Calculated properties

1. CrNb (Pm$\bar{3}$m, cubic): mBEEF volume 14 Å³ per atom
2. MgTlF$_{3}$ (Pm$\bar{3}$m, cubic), at 4 GPa: DFT (LDA) volume 12 Å³ per atom
3. PdNi2Al3 (P4/mmm): OFR2 volume 12 Å³ per atom
4. PdCo8 (I4/mmm), +1% biaxial strain in the (001) plane: HSEsol (remark: doubtful: the cells may be in different spin or electronic states, so their differences needn't come from the stated change) volume 12 Å³ per atom
5. Mg$_{2}$TiO$_{4}$ (P$\bar{3}$m1, trigonal): r²SCAN+D3(BJ)-ATM volume 11 Å³ per atom
6. V$_{2}$Ir$_{3}$In (P4/mmm, tetragonal): hybrid DFT (HSE06) volume 15 Å³ per atom
7. Ca$_{3}$NBi (P6$_{3}$/mmc, hexagonal): OFR2 volume 24 Å³ per atom; vs observed: Ca3NBi (Pm-3m): volume 23.36 Å³/atom (diffraction)
8. CaCu$_{2}$GaSi (I4mm, tetragonal): AM05 volume 17 Å³ per atom